Simulation summary

## MgMo3S4 in P-1
evGW0@PBEsol results
theoretical widest gap near the Fermi level: 1.615 eV
theoretical gap between filled and empty levels: 1.615 eV

## TiSnS2Se2 in P-3m1
r2SCAN50 results
remark: doubtful
theoretical widest gap near the Fermi level: 3.292 eV
theoretical gap between filled and empty levels: 3.292 eV

## ScAuO3 in Cmmm, neutral scandium-on-gold antisite defect (site 1 of 2), 30-atom supercell
DFT-PBEsol results
theoretical widest gap near the Fermi level: 1.305 eV
theoretical gap between filled and empty levels: 1.305 eV

## Ba3W2O9 in R-3c
AM05 results
theoretical widest gap near the Fermi level: 3.503 eV
theoretical gap between filled and empty levels: 3.503 eV

## Hf2ZrS4Se2, 2D sheet
DFT-r2SCAN results
theoretical widest gap near the Fermi level: 1.373 eV
theoretical gap between filled and empty levels: 1.373 eV

## lithium indium diphosphate in P21, neutral lithium self-interstitial, 44-atom supercell
DFT-HSE06 results
theoretical widest gap near the Fermi level: 3.830 eV
theoretical gap between filled and empty levels: 1.411 eV
net spin moment of the cell: 1 μB

## ordered Si0.5Ge0.375Sn0.125 in Cmm2
CAM-B3LYP results
theoretical widest gap near the Fermi level: 3.051 eV
theoretical gap between filled and empty levels: 3.051 eV

## ordered Sc0.5Ga0.5N in C2/m, neutral vacant gallium site, 32-atom supercell
DFT-PBEsol results
theoretical widest gap near the Fermi level: 1.385 eV
theoretical gap between filled and empty levels: 0.000 eV

## KScIn2Br6 in R3, indium-site cadmium (site 2 of 2), substitution level 1/6
RS-DDH results
theoretical widest gap near the Fermi level: 1.431 eV
theoretical gap between filled and empty levels: 1.426 eV
net spin moment of the cell: 1 μB
largest spin moment on one atom: 0.344 μB

## RbScF2Cl2 in P4/mmm
r2SCANh results
theoretical widest gap near the Fermi level: 5.798 eV
theoretical gap between filled and empty levels: 5.798 eV

## orthorhombic CuGeO3 in Pmma, Na substituting for Ge, 1 in 6
HSE06+D3(BJ) results
remark: not the ground state
theoretical widest gap near the Fermi level: 0.936 eV
theoretical gap between filled and empty levels: 0.585 eV
net spin moment of the cell: 5 μB
largest spin moment on one atom: 0.842 μB
expt.: undoped CuGeO3 (Pmma): optical gap = 3.5 eV (roughly, at an unstated temperature, from the absorption edge)

## ordered In0.25Al0.75P0.25As0.75 in Pm, phosphorus-site selenium (site 2 of 2), substitution level 1/4
DFT-HSE06 results
theoretical widest gap near the Fermi level: 1.783 eV
theoretical gap between filled and empty levels: 0.000 eV

## Cd2HgS2Te in Imm2
DD-PBE0 results
theoretical widest gap near the Fermi level: 0.808 eV
theoretical gap between filled and empty levels: 0.808 eV

## titanite-type CaGe2O5 in C2/c, germanium-site magnesium (6-fold site), substitution level 1/8
DD-RSH-CAM results
remark: doubtful: the cells may differ in a second way, such as a distortion that only some of them made, so their differences needn't come from the stated change
theoretical widest gap near the Fermi level: 5.228 eV

## Ba6Ni5O15 in R32
PBEsol+U results
theoretical widest gap near the Fermi level: 1.132 eV
theoretical gap between filled and empty levels: 1.132 eV

## In3AlAs4 in P-4m2, Ga substituting for In (site 1 of 2), 1 in 12
DFT-HSE06 results
theoretical widest gap near the Fermi level: 0.920 eV
theoretical gap between filled and empty levels: 0.920 eV